Calculations on O₈Sn₂TiZr in I-4 with SevenNet-0 (machine-learned potential) yield a volume of 11.4 Å³ per atom. Calculations on Ge₃PdRu₃Si in Pm with DFT (r2SCAN) yield a density of states within about 0.2 eV of the Fermi level of 0.426 states/eV per atom. Calculations on WPtTe4 in P-3m1 with DFT (PBEsol) yield an energy of formation of -0.05 eV per atom. Calculations on C₃HfN₃Zr₅ in Cm with PET-OMAD-S (machine-learned potential) yield a shear modulus (Hill average) of 152.0 GPa, a Young's modulus (Hill average) of 374.1 GPa, a Poisson's ratio (Hill average) of 0.231, a longitudinal speed of sound in a polycrystal of 7.324 km/s, a transverse speed of sound in a polycrystal of 4.332 km/s and an elastic Debye temperature of 621.0 K. Calculations on Ge4S2SeTe in Cm (+3% uniaxial strain along [001], other dimensions held) with DFT (PBEsol) yield a mean distance to the nearest neighbour of 2.580 Å, a shortest distance from Ge to its first shell of neighbours of 2.449 Å and a longest distance from Ge to its first shell of neighbours of 3.145 Å. Calculations on GeHfO₄ in P-4m2 with RPBE (remark: doubtful: it includes the strain energy of another functional's geometry) yield an energy of formation of -2.14 eV per atom. With DFT (PBEsol), we obtain for a free-standing 2D crystal of S₃SeZr₂ an electron affinity of 5.35 eV. Measurements on TiS2 (C6, P-3m1) find an optical gap of 0.7 eV (298 K, Ti1+xS2, x near 0). With LAK, we obtain for TiS2 in P63mc a calculated band gap of 0.26 eV. Calculations on Bi2Sb4SeTe8 in Cm (+4.5% biaxial strain in the (100) plane) with SevenNet-l3i5+D3(BJ) (machine-learned potential) yield a volume of 32.6 Å³ per atom. With DFT (PBEsol), we obtain for HfVS4 in P-4m2 a density of states within about 0.2 eV of the Fermi level of 0.524 states/eV per atom, a spin polarisation near the Fermi level of 88.88 % and a largest spin moment on one atom of 1.266 μB. With DFT (PBE), we obtain for AlN₂Sc in P3m1 a volume of 12.5 Å³ per atom. Calculations on Mg2ZrGeO6 in R3 with MACE-MPA-0 (machine-learned potential) yield a bulk modulus of 147 GPa. Calculations on Al₃Co₆TaTi₂ in Pmm2 (under biaxial strain of +1% in the (001) plane) with MACE-MPA-0 (machine-learned potential) yield a volume of 12.9 Å³ per atom. Calculations on a sheet of AsSbSTe2 with DFT (PBE) yield a calculated smallest direct gap of 0.938 eV. Calculations on Ge₂PdRu in P2₁ with DFT-LDA (remark: doubtful) yield a density of states within about 0.2 eV of the Fermi level of 0.178 states/eV per atom. Calculations on Pb2Zn2TeSe3 in Fmm2 with DFT (PBE) yield a density of 5.795 g/cm³, a mean distance to the nearest neighbour of 2.648 Å, a lattice constant a of 8.558 Å, a lattice constant b of 8.927 Å, a lattice constant c of 13.65 Å and a mean distance from the Pb site to its 4 nearest neighbours of 3.011 Å. With DFT (PBE), we obtain for GeO₄W in Pmn2₁ a density of states within about 0.4 eV of the Fermi level of 0.158 states/eV per atom. With DFT (r2SCAN), we obtain for O₈PbRu₃ in C2/m ([001] axis strained uniaxially by -1%) a density of states within about 0.4 eV of the Fermi level of 0.549 states/eV per atom. With PBE+D3, we obtain for trigonal Te in P3₁21 (under 1.5 GPa) a lowest optical phonon at the zone centre (negative if imaginary) of 79.76 cm⁻¹. Experimentally, unstrained ClHfN (R-3m) has a smallest direct gap of 4.0 eV (powder, optical spectroscopy). With PBEsol0, we obtain for beta-ClHfN (under biaxial strain of +0.8% in the (0001) plane) a calculated smallest direct gap of 4.306 eV. Calculations on CNTi₄ in I-4m2 with DFT (PBE) yield a volume of 13.1 Å³ per atom. With DFT (PBE), we obtain for Mo₃N₄W in C2/m a lattice constant a of 12.45 Å, a lattice constant b of 2.858 Å, a lattice constant c of 4.950 Å, a density of 10.85 g/cm³, a mean distance to the nearest neighbour of 2.174 Å and a β of the conventional cell of 113.4 °. Calculations on KLaO₂ in R-3m with DFT-LDA yield a hole mass (harmonic mean over directions) of 1.501 m_e. With DFT (r2SCAN), we obtain for high-temperature clinoenstatite (MgO₃Si) in C2/c a shortest distance from Mg to its first shell of neighbours of 2.002 Å and a longest distance from Mg to its first shell of neighbours of 2.292 Å. Calculations on C15 HfZn2 in Fd-3m with PET-OMat-S (machine-learned potential) yield a shear modulus (Hill average) of 65.03 GPa, a Young's modulus (Hill average) of 163.1 GPa, an elastic constant C11 of 190.2 GPa, an elastic constant C12 of 70.31 GPa, an elastic constant C44 of 68.65 GPa and a Poisson's ratio (Hill average) of 0.254. Calculations on rosiaite-type CaO₆Sb₂ ([1-100] axis strained uniaxially by +0.75%) with HSE06@PBE yield a calculated smallest direct gap of 4.855 eV. With PBEsol+D3, we obtain for a free-standing 2D crystal of OSn an electron affinity of 2.57 eV. Calculations on HgS₂Zn in P3m1 ([0001] axis strained uniaxially by +0.8%) with HSE06@PBE yield a calculated smallest direct gap of 1.263 eV. With DFT (r2SCAN), we obtain for BaMn₃O₉Sr₂ in P6₃/mmc a net moment of 0.00 μB per atom. Calculations on cubic perovskite BaO₃Ti ([110] axis strained uniaxially by -0.5%) with PW91+U (remark: doubtful) yield a hole mass (harmonic mean over directions) of 1.143 m_e. Calculations on In₂N₇Sc₄Y in R3m with DFT (PBEsol) yield an energy of formation of -1.38 eV per atom. With PET-OMat-S (machine-learned potential), we obtain for NbO₆Sr₂Zr in P4/mmm a shear modulus (Hill average) of 75.32 GPa, a Young's modulus (Hill average) of 195.3 GPa, an elastic constant C11 of 256.6 GPa, an elastic constant C12 of 141.7 GPa, an elastic constant C13 of 79.93 GPa and an elastic constant C33 of 321.8 GPa.